Simulation summary

Within DFT-PBE, Co₂HfNbSi₂ (Pmc2₁) is found to have an atomic volume of 13.9 Å^3/atom.
Within DFT-PBEsol, AlAs₆InSc₂Y₂ (P2/m) is found to have an atomic volume of 21.5 Å^3/atom.
Within DFT-PBE, Ge₂NbSc (Pmn2₁) (+0.75% (100) biaxial strain) is found to have an E_strained − E_unstrained of 1.148 meV per atom and an avg. in-plane stress (+ = tension) of 1.473 GPa.
Y2GeSiO7 (Cm) (+0.5% biaxial strain in the (010) plane) was studied in DFT-PBE, where its longest Ge–neighbour distance in the first coordination sphere equals 1.771 Å and its strain along the (010) plane normal equals -0.545 %.
Sc5Ga2N7 (C2/m) was studied in DFT-PBEsol, where its electron effective mass equals 0.32 m0.
CaO₁₂PbSb₄ (P3̄1m) was studied in DFT-PBEsol, where its atomic volume equals 14.1 Å^3/atom.
beta-germanium telluride was studied in GW (G0W0@PBE) (remark: doubtful: the step to a band edge, which was taken from another method's bands, may not hold here), where its calculated VBM–CBM gap equals 0.28 eV. As measured, GeTe (amorphous) has an optical gap of 0.5 eV (300 K, photon energy where absorption coefficient is 100 cm-1, optical absorption).
Within DFT-r2SCAN, CrN₂Ti (P4/mmm) (+2.4% [001] uniaxial strain) is found to have an atomic volume of 9.4 Å^3/atom.
Within DFT (LDA), Ti2TaMoAl12 (P4/mmm) (+1.5% shear strain between [110] and [001]) is found to have a calculated VBM–CBM gap of 0.00 eV.
Within DFT-PBE, SnSe₂ (tin diselenide) (Fd3̄m) (same cell size and shape as SnS₂) is found to have a density of states within about 0.4 eV of the Fermi energy of 0.212 states/eV per atom.
Al₃AsNP (P3m1) (-1% (0001) biaxial strain) was studied in DFT-PBE, where its E_strained − E_unstrained equals 1.965 meV per atom and its avg. in-plane stress (+ = tension) equals -1.671 GPa.
Within GFN1-xTB (tight binding), B2NP (P-6m2) (at 4.5 GPa) (remark: doubtful: it relaxed to a cell whose proportions differ from the given one's by over 8%) is found to have an atomic volume of 10.7 Å^3/atom.
Ba2FeNbO6 (P4/mmm) (+1.2% uniaxial strain along [001]) was studied in DFT-PBEsol (remark: not the ground state), where its atomic volume equals 13.1 Å^3/atom.
Within DFT-PBEsol, AlCCrTi (P3m1) is found to have a density of states within about 0.4 eV of the Fermi energy of 0.621 states/eV per atom.
AlO₆Sc₃ (R3) was studied in DFT (LDA) (remark: doubtful), where its hole eff. mass (directional harmonic avg.) equals 1.312 m0.
Ca₂H₆Os (Fm3̄m) (+2% equibiaxial strain in (110), other strain components zero) was studied in DFT-PBE, where its lowest optical-branch frequency at the BZ center (negative for an imaginary mode) equals 147.0 cm-1.
rock-salt rubidium hydride was studied in DFT-PBEsol (remark: without LO-TO splitting), where its ω_max(Γ) equals 434 cm-1.
Within SevenNet-0 (machine-learned potential), Sr2CuWO6 (I4/m) (+3% uniaxial strain along [100], other dimensions held) is found to have an E_strained − E_unstrained of 6.849 meV per atom and a σ (uniaxial, tension positive) of 5.474 GPa.
Within PBE+D3(BJ), MoReS₈Ti₂ (P3m1) is found to have a total magnetic moment per atom of 0.03 μ_B/atom.
high quartz (silica) (-3% (101̄0) biaxial strain) was studied in non-SCC DFTB (tight binding) (remark: without LO-TO splitting), where its ω_max(Γ) equals 1261 cm-1. Experiment gives unstrained SiO2 (P42/mnm) a highest zone-centre phonon of 966.2 cm⁻¹ (Raman).
Within DFT-r2SCAN, C₃Hf₃N₄Nb₄ (Cm) (+1% [010] uniaxial strain) is found to have an a of 10.54 Å, a b-axis lattice constant of 3.224 Å, a length of lattice vector c of 9.483 Å, a ρ of 10.35 g/cm³, an average nearest-neighbour interatomic distance of 2.210 Å and a shortest N–neighbor distance in the first coordination shell of 2.174 Å.
Within GW (G0W0@PBE), AlN (aluminum nitride) is found to have a calculated VBM–CBM gap of 5.79 eV. In the lab, it shows a band gap of 6.2 eV (wurtzite, 300 K, direct).
Within DFT (LDA), AlBe (P6̄m2) (under 2 GPa pressure) is found to have an atomic volume of 12.1 Å^3/atom.
Cd2InN (Cmcm) was studied in MACE-MPA-0 (machine-learned potential), where its formation energy from the elements equals 0.39 eV per atom.
O₆Pb₂SbTa (Amm2) was studied in DFT (LDA) (remark: doubtful: it includes the strain energy of another functional's geometry), where its formation energy from the elements equals -1.98 eV per atom.
Within PET-MAD-S 1.6 (machine-learned potential), CdAgCu (Imma) (remark: without LO-TO splitting) is found to have an ω_max(Γ) of 272 cm-1.
Zr4VCr2N7 (C2/m) (on the lattice of Nb4VCr2N7) was studied in DFT-PBEsol, where its density of states within about 0.4 eV of the Fermi energy equals 0.453 states/eV per atom, its spin polarisation near the Fermi level equals 0.49 % and its largest single-site spin moment (m_max) equals 1.801 μ_B.
Within rSCAN, Ba₂O₆SnZr (P4/mmm) (+1% [100] uniaxial strain) is found to have an atomic volume of 14.5 Å^3/atom.
rutile titanium dioxide (P4₂/mnm) (+1.5% (001) biaxial strain) was studied in DFT-PBE, where its strain along the (001) plane normal equals -0.860 %.
SnWO5 (Pmc21) (+2% uniaxial strain along [001], other dimensions held) was studied in DFT-PBEsol, where its hole eff. mass (directional harmonic avg.) equals 4.622 m0, its E_strained − E_unstrained equals 0.597 meV per atom and its σ (uniaxial, tension positive) equals 0.632 GPa.
Within DFT-PBE, Co5Pd3 (P-6m2) is found to have an atomic volume of 12.7 Å^3/atom.
AlGaAs2 (Cm) (Cm order with 50% unlike pairs) was studied in DFT-PBEsol, where its atomic volume equals 23.0 Å^3/atom.